Computed values

compound & symmetry & system & expt. & method & remark & volume [Å³/atom] \\
\hline
Na3VAs2Cl2 & #42 & at 0.5 GPa & - & vdW-DF-cx & - & 23.9 \\
Fe & #225 & - & Fe (Im-3m): volume = 11.84 Å³/atom (diffraction) & DFT (PBE) & doubtful & 10.4 \\